How well do first-principles methods describe pyrite-type SiN2?

### Lattice constant a
| source | value | notes |
|---|---|---|
| HSE06 | 4.419 Å | calculated |
| r2SCAN | 4.44 Å | calculated |
| PBEsol | 4.441 Å | calculated |
| lab | 4.437 Å | - |

### Bulk modulus
| source | value | notes |
|---|---|---|
| AFQMC on the volume (with the RPA's size correction) | 356.4 GPa | calculated |
| PET-OMAD-S (machine-learned potential) | 339.2 GPa | calculated |
| PBEsol | 339.4 GPa | calculated |
| r2SCAN+rVV10 | 355 GPa | calculated |
| r2SCAN | 351 GPa | calculated |
| PBE | 321 GPa | calculated |
| lab | 354 GPa | - |